DFT results

MACE-MPA-0 (machine-learned potential) run on TiRuCN (Pmm2) finished: lowest optical phonon frequency at Γ (imaginary shown as negative) = 113.7 1/cm
DFT-PBEsol run on Cd5ZnTe2S2Se2 (Cm) finished: formation energy per atom = -0.51 eV per atom
DFT-PBEsol run on CuAgGe4P6 (Cm) finished: v_L (polycrystal) = 5.574 km s⁻¹, transverse wave speed c_T in a polycrystalline solid = 3.080 km s⁻¹, Debye characteristic temperature from elastic data = 377.5 K
DFT-PBEsol run on barium silver gallium germanide BaAg2GaGe (I-4m2) finished: density of states within about 0.2 eV of the Fermi energy = 0.537 states/eV per atom, G_Hill = 20.33 GPa, aggregate Young's modulus Y (VRH) = 54.73 GPa, elastic constant C11 = 99.10 GPa, elastic constant C12 = 25.96 GPa, elastic constant C13 = 50.93 GPa
v2-sregTM run on Mg3Mn3Se4Te2 (P3m1), +3% equibiaxial strain in (0001) (remark: not the ground state) finished: maximum spin magnetic moment on a single atom = 4.427 μ_B
DFT-HSE06 run on chromium nickel phosphide CrNiP (P-62m) finished: magnetic moment = 1.03 μ_B/atom [measured: CrNiP (Pnma): net moment 0.272 μB/atom (with 9.7% by weight of a second CrNiP phase, at 4.2 K, from an Arrott plot of magnetisation, on a polycrystal)]
DFT-r2SCAN run on ZrSi2-type hafnium digermanide, under uniaxial strain of -1% in the [001] direction finished: unit-cell edge length a = 3.797 Å, cell length b = 15.08 Å, c lattice constant = 3.716 Å, D_calc = 10.11 g/cc, average nearest-neighbor distance = 2.661 Å, shortest Ge–X distance (X in the first shell) = 2.574 Å [measured: HfGe2 (Cmcm): a = 3.793 Å (polycrystal, powder X-ray diffraction, on the paper's own axes)]
optPBE-vdW run on MgCdZn2TeS3 (Cm) finished: atomic volume = 24.8 Å^3/atom
DFT-PBEsol run on Sr2AsBr (R-3m), +1.2% equibiaxial strain in (0001) finished: lowest optical phonon frequency at Γ (imaginary shown as negative) = 64.83 1/cm, ⟨ε_∞⟩ = 6.024, mean long-wavelength refractive index = 2.454
SCAN run on ZrNH (F-43m) finished: atomic volume = 10.4 Å^3/atom
revM11 run on Cd2Sc3InO8 (R-3m), -3.6% biaxial strain in the (0001) plane finished: computed E_g (direct) = 9.762 eV
DFT-PBEsol run on strontium palladium germanide Sr2Pd3Ge (R-3m) finished: density of states within about 0.2 eV of the Fermi energy = 0.462 states/eV per atom, G_Hill = 28.07 GPa, aggregate Young's modulus Y (VRH) = 76.17 GPa, elastic constant C11 = 145.6 GPa, elastic constant C12 = 53.34 GPa, elastic constant C13 = 62.01 GPa
DFT-r2SCAN run on Mg5OSe4 (I-4m2) finished: atomic volume = 22.0 Å^3/atom
PET-MAD-S 1.6 (machine-learned potential) run on Sc-Zr-Zn-Cd compound ScZrZnCd (I4/mmm) finished: lowest optical phonon frequency at Γ (imaginary shown as negative) = 83.99 1/cm
DFT-PBEsol run on Sr-Ni-Mn-Zn compound SrNiMnZn (R3m) finished: formation energy per atom = 0.08 eV per atom
DFT-r2SCAN run on cadmium mercury selenide CdHg3Se4 (P-43m) finished: formation energy per atom = -0.36 eV per atom